First-principles data

Calculations on trigonal HgGaTeI in P3m1, trigonal with HSEsol yield a calculated smallest direct gap of 1.464 eV and a hole conductivity effective mass (directional harmonic mean) of 0.346 m0. Calculations on monoclinic YNbO4 in P2/c, monoclinic with EV93 yield a calculated smallest direct gap of 3.839 eV. Experiment gives YNbO4 (monoclinic fergusonite, C2/c) a band gap of 4.55 eV (powder, UV-vis diffuse reflectance). With HSEsol, we obtain for the (100) orthorhombic Li2ZrO3 surface in Cmmm, orthorhombic (6.3 Å film) a calculated smallest direct gap of 3.291 eV. Experimentally, bulk Li2ZrO3 (C2/c) has a smallest direct gap of 5.5 eV (powder, UV-vis diffuse reflectance). Calculations on trigonal CsLiTiF6 in P312, trigonal with N12-SX yield a calculated smallest direct gap of 6.932 eV. With MS-B86bl, we obtain for a (110) film of ordered Zr0.5Ti0.5O2 (about 7 Å thick ({100} on the underlying tetragonal axes)) a calculated smallest direct gap of 3.032 eV. With r²SCAN, we obtain for the (100) orthorhombic CsH2I surface in Pmmn, orthorhombic (10.8 Å film) a calculated smallest direct gap of 4.624 eV. Calculations on monoclinic ordered Ba0.2Ca0.8Te in C2/m, monoclinic with r²SCAN yield a calculated smallest direct gap of 2.440 eV. Calculations on the (010) orthorhombic RhAsS surface in Pca2_1, orthorhombic (11.5 Å film) with HSE06 yield a calculated smallest direct gap of 0.823 eV.